Computed values

Within rVV10, In2Ga4Te3S3 [Cm] is found to have a minimum optical phonon frequency ω_min at the Γ point (imaginary modes negative) of 39.82 cm-1.

Within EAM (force field), MgZr2 [C2/m] is found to have a mean atomic volume of 22.5 A^3/atom.

Within r²SCAN, a neutral Cl vacancy in CoCNO2H5Cl2 [C2/c] (48-atom cell) is found to have a net spin magnetization integrated over the cell of 11 μ_B and a largest on-site spin moment of 2.521 μ_B.

Within PET-OMAD-S (machine-learned potential), Cd2Hg2Mg5ZnSe10 [Pm] is found to have an E_form of -0.82 eV per atom.

Cd substituting for Al in Y3Zn9Al2 [C2/m] (1 of 4 replaced) was studied in HSE (remark: doubtful: it includes the strain energy of another functional's geometry), where its energy of substitution equals 0.35 eV.

Within LDA, a neutral Y vacancy (6-fold site) in Y4GaN3 [P63/mmc] (48-atom cell) (remark: doubtful) is found to have an electronic density of states near the Fermi level (within about 0.4 eV) of 0.319 states/eV per atom.

O substituting for N (next to 4 Sc and 2 Zr) in Sc3ZrN4 [Cmmm] (1 of 16 replaced) was studied in TM, where its electronic density of states near the Fermi level (within about 0.4 eV) equals 0.181 states/eV per atom.

Within GGA-PBEsol, neutral antisite Hf on the Cu sublattice in Hf4CuZn [P4/mcc] (supercell size: 24 atoms) is found to have an electronic density of states near the Fermi level (within about 0.4 eV) of 1.010 states/eV per atom.

The (100) surface plane of VGeSb [P4/nmm] (3.6-Å-thick slab) was studied in r2SCAN+SOC, where its largest on-site spin moment equals 2.008 μ_B and its magnitude of the largest atomic orbital magnetic moment equals 0.025 μ_B.

Cs2AgCuBr6 [I4/mmm] was studied in HSE, where its cell parameter a equals 7.626 Å, its c equals 11.74 Å, its calculated density equals 4.457 g/cm^3, its average nearest-neighbor distance ⟨d_NN⟩ equals 2.694 Å and its closest atom–atom distance equals 2.349 Å.

A neutral Y vacancy (site 4 of 4) in Y4Sc3InN8 [R3m] (supercell size: 48 atoms) was studied in BEEF-vdW (remark: doubtful: the moment doesn't fit the electron count, so bands are partly filled on this k-mesh), where its net spin magnetization integrated over the cell equals 1.785 μ_B and its largest on-site spin moment equals 0.232 μ_B.

Within r²SCAN, the (11-20) surface plane of Na3LaCl6 [R-3] (10.5-Å-thick slab) is found to have an ionization potential of 7.14 eV.

Al3B2As5 [I-4m2] was studied in TASK, where its calculated E_g^dir equals 1.242 eV.

Within HSE, RuGa2 [Fddd] is found to have a calculated density of 9.527 g/cm^3, an average nearest-neighbor distance ⟨d_NN⟩ of 2.556 Å, a cell parameter a of 4.727 Å, a b-axis lattice constant of 8.173 Å, a c of 8.682 Å and an average distance from Ga to its 10 nearest neighbors of 2.663 Å. In the lab, RuGa2 (Fddd) shows a = 8.19, c = 8.712 Å (orthorhombic TiSi2 type, ceramic, powder XRD, on the paper's own axes).

In4PAs3 [P2221] was studied in r²SCAN, where its cell parameter a equals 6.064 Å, its b-axis lattice constant equals 12.09 Å and its c equals 6.062 Å.

The (100) surface plane of SrBe2N2 [I4/mcm] (5.6-Å-thick slab) was studied in HSE12, where its conduction band minimum below the vacuum level equals 2.31 eV.

La substituting for Sr in Sr2Pd4InAs3 [C222] (1 of 6 replaced) was studied in r²SCAN, where its cell parameter a equals 6.183 Å, its b-axis lattice constant equals 6.191 Å, its c equals 10.73 Å, its mean dopant-site bond length (CN = 17) equals 3.414 Å and its atomic volume change ΔΩ/Ω_0 equals -0.260 %.

A neutral Hf vacancy in ScHfCo2 [P4/mmm] (supercell size: 32 atoms) was studied in r²SCAN, where its mean outward NN displacement Δr around the defect equals 0.089 Å and its largest host-atom relaxation distance equals 0.154 Å.

Within r²SCAN, A15 Ti3Ir [Pm-3n] is found to have a cell parameter a of 4.999 Å. Experimentally, it has a = 5.009 Å (A15).

Si substituting for In in Y4InSnC2 [P-6m2] (1 of 4 replaced) was studied in r²SCAN, where its cell parameter a equals 3.635 Å, its c equals 15.81 Å and its atomic volume change ΔΩ/Ω_0 equals -0.641 %.

Within r²SCAN, the (11-20) surface plane of Mg2Cd2S3Te [R3m] (10.5-Å-thick slab) is found to have an ionization potential of 5.79 eV.

zinc blende aluminum phosphide was studied in GGA-PBEsol, where its bulk modulus B equals 87 GPa. Measurements on AlP (F-43m) find a bulk modulus of 95 GPa.

A neutral In-on-Al antisite (site 3 of 4) in InAl4P4As [Imm2] (30-atom cell, from the pure elements) was studied in TM (remark: doubtful: it includes the strain energy of another functional's geometry), where its formation enthalpy equals 0.66 eV.

Ba2HgAsSb [P21/m] was studied in MACE-MPA-0+D3(BJ) (machine-learned potential), where its mean atomic volume equals 35.8 A^3/atom.

Within GGA-PBEsol, MnV2Co4Ga [I4mm] (remark: doubtful: it relaxed to a cell whose proportions differ from the given one's by over 8%) is found to have a total magnetic moment per atom of 0.96 μ_B/atom.

P substituting for N (next to 6 Nb) in TiNb2N3 [P-6m2] (1 in 12) was studied in r²SCAN, where its electronic density of states near the Fermi level (within about 0.4 eV) equals 0.415 states/eV per atom.

Sc substituting for Ba in Ba2LaTaO6 [R-3] (1 of 8 replaced) was studied in r²SCAN, where its calculated largest energy gap near the Fermi level equals 3.461 eV and its calculated HOMO-LUMO energy gap ΔE_HL equals 0.557 eV.

The (100) surface plane of Ti3MoIr2 [Cmmm] (4.4-Å-thick slab) was studied in SG4, where its work function equals 4.33 eV.

Neutral antisite Hg on the S sublattice in defect chalcopyrite HgAl2S4 (supercell size: 35 atoms) was studied in HSE12s, where its calculated largest energy gap near the Fermi level equals 1.813 eV, its calculated HOMO-LUMO energy gap ΔE_HL equals 0.727 eV, its net spin magnetization integrated over the cell equals 2 μ_B and its largest on-site spin moment equals 0.193 μ_B.

The (11-20) surface plane of RbCrSe2 [R-3m] (5.7-Å-thick slab) was studied in r2SCAN+rVV10, where its surface formation energy equals 0.65 J/m^2.

Pb substituting for Ga in TaV2Ga [P4/mmm] (1 of 8 replaced) was studied in r2SCAN+rVV10, where its electronic density of states near the Fermi level (within about 0.4 eV) equals 0.801 states/eV per atom.

Within HSE06+D3(BJ), TiBr2I [Amm2] is found to have a calculated largest energy gap near the Fermi level of 1.496 eV and a calculated HOMO-LUMO energy gap ΔE_HL of 1.496 eV.